CsCl-type RuAl: calculated and measured properties

### Shear modulus
| source | value | notes |
|---|---|---|
| measured | 106 GPa | polycrystal, experimental column of Table 8 |
| rVV10 | 103 GPa | calculated |
| vdW-DF2 | 87.9 GPa | calculated |
| DFT (PBE) | 107.2 GPa | calculated |
| DFT-LDA | 119.2 GPa | calculated |
| HSE06 hybrid DFT | 116 GPa | calculated |
| revPBE | 105.1 GPa | calculated |
| vdW-DF-cx | 112 GPa | calculated |
| BEEF-vdW | 105 GPa | calculated |
| B3LYP | 92.4 GPa | calculated |
| AM05 | 117 GPa | calculated |
| DFT (PBEsol) | 115.5 GPa | calculated |
| vdW-DF3-opt2 | 109 GPa | calculated |
| r2SCAN meta-GGA | 117.2 GPa | calculated |
| SevenNet-0 (machine-learned potential) | 57.55 GPa | calculated |

### Melting point
| source | value | notes |
|---|---|---|
| measured | 2306 K | - |
| measured | 2050 °C, or 2323 K | - |
| measured | 2300 K | CsCl type |
| measured | 2333 K | B2 |
| r2SCAN meta-GGA | 2623 K | calculated |
| DFT (PBEsol) | 2522 K | calculated |

### Young's modulus
| source | value | notes |
|---|---|---|
| measured | 267 GPa | B2 |
| LAK | 277 GPa | calculated |
| RPBE | 265.6 GPa | calculated |
| vdW-DF3-opt2 | 280 GPa | calculated |
| MS2 | 297 GPa | calculated |
| HSE06 hybrid DFT | 297 GPa | calculated |
| optB88-vdW | 260.6 GPa | calculated |
| DFT-LDA | 305.2 GPa | calculated |
| vdW-DF2 | 226 GPa | calculated |
| PET-MAD-S 1.6 (machine-learned potential) | 274.4 GPa | calculated |
| r2SCAN meta-GGA | 299 GPa | calculated |
| DFT (PBEsol) | 295 GPa | calculated |
| DFT (PBE) | 273.6 GPa | calculated |
| revTPSS | 298 GPa | calculated |
| SevenNet-l3i5 (machine-learned potential) | 175.6 GPa | calculated |

### Density
| source | value | notes |
|---|---|---|
| measured | 7.95 g/cm³ | B2 |
| measured | 7.87 g/cm³ | CsCl type (B2), theoretical density |
| revTPSS | 8.04 g/cm³ | calculated |
| r2SCAN+rVV10 | 8.07 g/cm³ | calculated |
| DFT-LDA | 8.232 g/cm³ | calculated |
| DFT (PBE) | 7.849 g/cm³ | calculated |
| r2SCAN meta-GGA | 8.019 g/cm³ | calculated |
| DFT (PBEsol) | 8.066 g/cm³ | calculated |

### Resistivity at 300 K
| source | value | notes |
|---|---|---|
| measured | 14.3 μΩ cm | polycrystal, 300 K, van der Pauw |
| r2SCAN meta-GGA | 6.883 μΩ cm | calculated |
| DFT (PBEsol) | 6.734 μΩ cm | calculated |

### Formation energy
| source | value | notes |
|---|---|---|
| measured | -120 kJ/mol, or -0.64 eV/atom | formation enthalpy |
| rSCAN | -0.706 eV/atom | calculated |
| optB86b-vdW | -0.63 eV/atom | calculated |
| DFT (PBEsol) | -0.627 eV/atom | calculated |
| r2SCAN+SOC | -0.718 eV/atom | calculated |
| vdW-DF-cx | -0.621 eV/atom | calculated |
| PBE0 | -0.845 eV/atom | calculated |
| HSE06 hybrid DFT | -0.819 eV/atom | calculated |
| MS2 | -0.677 eV/atom | calculated |
| PET-MAD (a learned potential that was trained on r2SCAN), at its own relaxed structure and not DFT's | -0.711 eV/atom | calculated |
| BEEF-vdW | -0.668 eV/atom | calculated |
| AM05 | -0.621 eV/atom | calculated |
| RPBE | -0.634 eV/atom | calculated |
| MACE-MPA-0 (machine-learned potential) | -0.665 eV/atom | calculated |
| DFT-LDA | -0.652 eV/atom | calculated |